DFT results

BaTm2ZnO5 (space group #62) / HSE06 / static relative permittivity: 19.0; vs lab value: static permittivity 16.1 (at 9.9 GHz)
YVO4 (space group I41/amd) / HSE06+D3 / static relative permittivity: 10.9; vs lab value: static permittivity 11.03 (polycrystal, microwave TE01δ resonator)
wolframite-type MgWO4 (space group #13) / PBEsol / static relative permittivity: 13.8; vs lab value: static permittivity 18 (298 K, component eps11, 5-500 kHz)
NaBa4Sb3O12 (space group #229) / LDA / static relative permittivity: 23.4; vs lab value: static permittivity 14.8 (cubic, at 1 MHz)
scheelite-type PbWO4 (space group #88) / HSEsol / static relative permittivity: 24.4; vs lab value: static permittivity 21.4 (ceramic, microwave frequency)
SmScO3 (space group Pnma) / RPBE / static relative permittivity: 30.5; vs lab value: static permittivity 24 (capacitance at room temperature)
Ba(N3)2 (space group #11) / PBEsol / static relative permittivity: 7.4; vs lab value: static permittivity 7.7
zinc-blende BN / revPBE+D3 / static relative permittivity: 6.9; vs lab value: static permittivity 6.8 (zincblende, 300 K)
chalcopyrite ZnSiAs2 (space group I-42d) / PBE / static relative permittivity: 15.0
scheelite-type SrMoO4 / revPBE / static relative permittivity: 11.3; vs lab value: static permittivity 9.49 (ceramic, microwave frequency)
rock-salt NaCl (space group Fm-3m) / r²SCAN+D3 / static relative permittivity: 5.2; vs lab value: static permittivity 6 (single crystal, 298 K)
B2 TlCl / HSE06+D3 (remark: D3 may have made this false) / static relative permittivity: 45.4; vs lab value: static permittivity 32.7 (cubic)
CaNb2O6 (space group Pbcn) / PBE / static relative permittivity: 21.6; vs lab value: static permittivity 22.8 (298 K, component 11, at 5-500 kHz)
cubic perovskite BaZrO3 / PBEsol / static relative permittivity: 75.0; vs lab value: static permittivity 43 (perovskite, 298 K)
rhombohedral LiNbO3 (space group #161) / PBEsol / static relative permittivity: 38.6; vs lab value: static permittivity 28 (single crystal, 298 K, component along modulating field)
h-YInO3 / r²SCAN+D4 / static relative permittivity: 12.5; vs lab value: static permittivity 10 (hexagonal, 298 K, impedance analysis)
alpha-KNO3 (space group #62) / HSEsol / static relative permittivity: 4.5; vs lab value: static permittivity 5 (298 K, at 60 MHz)
Ca2ZnSi2O7 (space group #113) / LDA / static relative permittivity: 11.0; vs lab value: static permittivity 11 (polycrystal, microwave measurement)
m-LaNbO4 / r2SCAN (remark: with the DFT code's ε∞) / static relative permittivity: 23.8; vs lab value: static permittivity 20 (ceramic, at microwave frequency)
rock-salt AgBr / HSE06+D3 / static relative permittivity: 11.4; vs lab value: static permittivity 13.1 (face centered cubic)
fluorite CaF2 / r²SCAN+rVV10 / static relative permittivity: 7.0; vs lab value: static permittivity 6.8 (fluorite)
BaGd2ZnO5 (space group #62) / r²SCAN+D4, with HSE06's ε∞ / static relative permittivity: 20.7; vs lab value: static permittivity 17.2 (ceramic, at 9.8 GHz)
chalcopyrite AgGaS2 / B3LYP / static relative permittivity: 9.2; vs lab value: static permittivity 8.37 (chalcopyrite)
Sr(NO3)2 (space group #205) / LDA / static relative permittivity: 5.6; vs lab value: static permittivity 5.33 (cubic, at 167 kHz)
LaPO4 (space group #14) / PBEsol / static relative permittivity: 12.7; vs lab value: static permittivity 10.4 (polycrystal, microwave resonance)
ErFeO3 (space group Pnma) / r²SCAN+D4, with HSE06's ε∞ / static relative permittivity: 27.6
zinc-blende BP (space group F-43m) / r²SCAN+rVV10 / static relative permittivity: 8.8; vs lab value: static permittivity 11 (zincblende, 300 K)
wurtzite CdSe / r²SCAN+D4 / static relative permittivity: 9.7; vs lab value: static permittivity 10.3 (300 K)
calcite CaCO3 (space group R-3c) / r2SCAN / static relative permittivity: 8.5; vs lab value: static permittivity 8.3 (calcite, 298 K)
Ca2AlTaO6 (space group P21/c) / HSE06 / static relative permittivity: 21.8; vs lab value: Ca(Al0.5Ta0.5)O3 (alloy, perovskite, P21/c): static permittivity 20 (ceramic, microwave frequency)
double perovskite Ca2InNbO6 / HSEsol / static relative permittivity: 26.1; vs lab value: Ca(In0.5Nb0.5)O3 (alloy, perovskite): static permittivity 30 (ceramic, microwave frequency)
LiI (space group Fm-3m) / r²SCAN+rVV10 / static relative permittivity: 15.1; vs lab value: static permittivity 16.85